Q: What does r²SCAN give for PtS2Se2Sn (space group C2/m)?
A: The electronic DOS in a window of about ±0.2 eV centered on the Fermi energy is 0.040 states/eV per atom.

Task: estimate the PET-OMat-S (machine-learned potential) result for the (010) face of N2TiZr (space group C2/m) (14.0 Å film).
Answer: surface formation energy 2.28 J/m2

Q: What does WC give for a neutral vacancy on the bromine sublattice (V_Br) (next to 1 Li) in Br8Cs4FeLi (space group P4/mmm) (28-atom cell, from the pure elements) (remark: doubtful: it includes the strain energy of another functional's geometry)?
A: The defect formation energy is 0.45 eV.

Q: What does PW91 give for the (111) face of palladium (Pd) (space group Fm-3m) (4.5 Å film)?
A: The electron work function is 5.29 eV.
Experiment gives it a work function of 5.55 eV ((111) face).

Q: What does GGA-PBE give for the (110) face of CsCl-type CoFe (11.9 Å film) (remark: doubtful: it includes the strain energy of another functional's geometry)?
A: The surface formation energy is 2.25 J/m2.

Task: estimate the GGA-PBE result for C15 Ni2Y.
Answer: electronic DOS in a window of about ±0.4 eV centered on the Fermi energy 0.709 states/eV per atom

Task: estimate the GGA-PBEsol result for schiavinatoite (BNbO4).
Answer: unit-cell parameter a 6.228 Å and unit-cell edge length c 5.472 Å
In the lab, it shows a = 6.214, c = 5.476 Å (diffraction).

Task: estimate the GGA-PBEsol result for InN4Y3 (space group Pmmm).
Answer: unit-cell parameter a 3.414 Å, lattice constant b 4.831 Å, unit-cell edge length c 6.746 Å, mass per unit volume 6.531 g cm⁻³, mean nearest-neighbour (NN) spacing 2.392 Å and average distance d_avg from Y to the 6 nearest atoms 2.404 Å

Q: What does GGA-PBE give for tungsten digermanide (WGe2) (space group I4/mmm)?
A: The unit-cell parameter a is 3.342 Å, the unit-cell edge length c is 8.282 Å, the mass per unit volume is 11.81 g cm⁻³, the mean nearest-neighbour (NN) spacing is 2.701 Å and the average distance d_avg from Ge to the 10 nearest atoms is 2.746 Å.
In experiments on it, a = 3.32, c = 8.192 Å (powder, diffraction) and the density is 12.1 g/cm³ (MoSi2 type, X-ray density, Ge-rich limit of homogeneity range, X-ray powder diffraction).

Task: estimate the MACE-MPA-0 (machine-learned potential) result for Mg3O6Se (space group R-3).
Answer: C44 75.62 GPa, max. Γ phonon freq. (computed cell) 688.1 cm-1, Poisson's ratio (Voigt–Reuss–Hill average) 0.263, longitudinal wave velocity of the polycrystalline aggregate 7.760 km/s, vt (polycrystal) 4.402 km/s and Debye temperature ΘD from the average sound velocity 662.8 K

Q: What does GGA-PBE give for the (001) surface of Co2GeSi (space group P21) (4.5 Å film)?
A: The electron work function is 4.56 eV.

Task: estimate the PET-OMat-S (machine-learned potential) result for the (010) surface of Ga4P2AsSb (space group Cm) (4.0 Å film).
Answer: surface formation energy 0.44 J/m2

Task: estimate the PBE+D3(BJ) result for vanadium substituting for molybdenum (next to 3 Se and 3 Te) in Mo2Se3Te (space group Pmn2_1) (1 in 8).
Answer: unit-cell parameter a 3.314 Å, lattice constant b 13.03 Å, unit-cell edge length c 5.764 Å, doped-site bond distance d_avg, averaged over the 6 nearest neighbours 2.569 Å and relative change in volume per atom -0.485 %

Task: estimate the GGA-PBEsol result for Al2As5GaIn2 (space group C2).
Answer: volume per atom 24.8 Å³/atom

Q: What does revPBE give for a (001) film of Ta2WSi6 (about 13 Å thick ({0001} on the underlying hexagonal axes), with Nb for the outermost Ta)?
A: The electronic DOS in a window of about ±0.2 eV centered on the Fermi energy is 0.533 states/eV per atom.

Task: estimate the HSE06@PBE result for indium substituting for zirconium (In_Zr) in a sheet of Cl2HfN2Zr (1 in 4).
Answer: calculated largest energy gap near the Fermi level 1.687 eV, calculated HOMO-LUMO gap 1.656 eV, net spin magnetization integrated over the cell 1 μB and maximum site-projected spin moment 0.227 μB

Task: estimate the PBE0@PBE result for the (100) face of hafnium oxide (HfO2) (space group P4_2/nmc) (3.6 Å film).
Answer: valence band maximum below the vacuum level 7.62 eV

Task: estimate the GGA-PBEsol result for the (11-20) face of AgAsBa (space group P6_3/mmc) (4.6 Å film).
Answer: electron affinity 2.63 eV

Task: estimate the GGA-PBEsol result for phosphorus substituting for carbon (P_C) (site 3 of 3) in C6SiSn5 (space group P31m) (1 in 18).
Answer: substitution energy 0.94 eV

Task: estimate the optB86b-vdW result for a sheet of BiSbTe3 (space group R3m) (1 layer).
Answer: calculated minimum direct energy gap 1.031 eV

Q: What does GGA-PBEsol give for a neutral O vacancy in a sheet of H2MnO2 (35-atom cell) (remark: not the ground state)?
A: The net spin magnetization integrated over the cell is 35 μB and the maximum site-projected spin moment is 4.495 μB.

Task: estimate the r²SCAN result for a neutral gallium-on-selenium antisite (Ga_Se) (3-fold site) in lacunar spinel GaSe8Ta4 (26-atom cell, from the pure elements) (remark: doubtful: it includes the strain energy of another functional's geometry).
Answer: defect formation energy 2.84 eV

Q: What does vdW-DF-cx give for a 2D form of LuS6V (space group Pm) (1 layer) (remark: doubtful)?
A: The electron work function is 4.77 eV.

Task: estimate the PET-OMat-S (machine-learned potential) result for BaMg2Pb2 (space group P4/nmm).
Answer: volume per atom 31.4 Å³/atom
Measurements on it find a volume of 30.27 Å³/atom (diffraction).